According to DFT-LDA, bismuthinite (bismuth sulfide) has an orientation-averaged shear modulus G of 24.2 GPa, a polycrystalline elastic modulus E of 61.8 GPa, a Poisson coefficient ν in the isotropic approximation of 0.278, an elastic constant C11 of 63.5 GPa, an elastic constant C12 of 31.2 GPa and an elastic constant C13 of 27.0 GPa. As measured, it has a Young's modulus of 41.5 GPa. At the BLYP level, defect chalcopyrite cadmium indium telluride shows a lattice parameter a of 6.614 Å and a unit-cell parameter c of 13.069 Å. As measured, it has a = 6.23 Å (thiogallate, x-ray powder diffraction). According to r²SCAN with independent particles and HSE06's gap, chalcopyrite copper gallium sulfide [I-42d, tetragonal] (on the r2SCAN structure) has an optical dielectric constant of 6.63. Experiment gives CuGaS2 (I-42d) an electronic permittivity of 6.15 (chalcopyrite). According to HSE06 hybrid DFT, Rh2S3 [Pbcn] (on the r2SCAN structure) has a calculated energy gap of 1.2 eV. When it is measured, the band gap is 0.8 eV (orthorhombic, thermal gap). According to revTPSS, chalcopyrite cadmium germanium arsenide has an elastic constant C33 of 71.3 GPa, an elastic constant C44 of 35.9 GPa and an elastic constant C66 of 35.0 GPa. Experimentally, CdGeAs2 (I-42d) has a C33 of 86.6 GPa (single crystal), a C44 of 42.1 GPa (chalcopyrite, single crystal, 290 K, ultrasonic wave velocity) and a C66 of 40.8 GPa (tetragonal, single crystal, 298 K). According to r²SCAN+D3, aluminum antimonide has a low-frequency dielectric constant of 11. In experiments on it, the static permittivity is 12.04. According to revPBE, antifluorite lithium telluride has a formation energy of -1.0 eV per atom. In the lab, Li2Te (Fm-3m) shows a formation enthalpy of -355.64 kJ/mol (298.15 K). According to DFT (PBE), titanium aluminum nitride (Ti2AlN) [P6_3/mmc, hexagonal] has an elastic constant C33 of 286 GPa, an elastic constant C44 of 126 GPa and an elastic constant C66 of 121 GPa.